{"compound": "ErAsTe", "space_group": "Pnma", "method": "HSE06", "remark": "4f levels left out", "calculated Eg [eV]": 0.54}
{"compound": "Cr₃CsO₈", "space_group": "P3̄", "method": "r2SCAN", "remark": "the magnetic order is undecided", "net spin moment [μB/atom]": 0.25}
{"compound": "VNbLiF₆", "space_group": "P4₂nm", "method": "r2SCAN+U", "crystallographic density Dx [g/cc]": 4.02, "energy relative to the most stable decomposition products [meV/atom]": 86}
{"compound": "Al₄Ir₄Ce", "space_group": "P4/nmm", "method": "r2SCAN", "calculated Eg [eV]": 0.00}
{"compound": "RhFeMnSi", "space_group": "F4̄3m", "method": "r2SCAN", "crystallographic density Dx [g/cc]": 8.23, "energy relative to the most stable decomposition products [meV/atom]": 120, "cohesive energy per atom [eV/atom]": 4.92, "DOS at EF [per eV per atom]": 0.37}
{"compound": "tavorite-type basic ferric sulfate", "space_group": "C2/c", "method": "PBEsol", "calculated Eg [eV]": 0.65}
{"compound": "Dy₈Ge₅C₂", "space_group": "I4̄", "method": "r2SCAN", "remark": "4f moments left out", "net spin moment [μB/atom]": 0.00}
{"compound": "RhLiH₈", "space_group": "I4̄", "method": "r2SCAN+D4", "net spin moment [μB/atom]": 0.00}
{"compound": "Zr₂CuNaF₁₁", "space_group": "P1̄", "method": "r2SCAN", "E_form [eV/atom]": -3.48}
{"compound": "K3CuC4", "space_group": "P63/mmc", "method": "r2SCAN", "atomic volume [Å3/atom]": 23.9}
{"compound": "manganese metagermanate", "space_group": "Pnna", "method": "r2SCAN+U", "atomic volume [Å3/atom]": 10.4, "experimental value": "MnGeO3 (Pbca): volume 12.07 Å³/atom (diffraction)"}
{"compound": "zinc metaborate", "space_group": "Pc", "method": "r2SCAN", "E_form [eV/atom]": -2.30}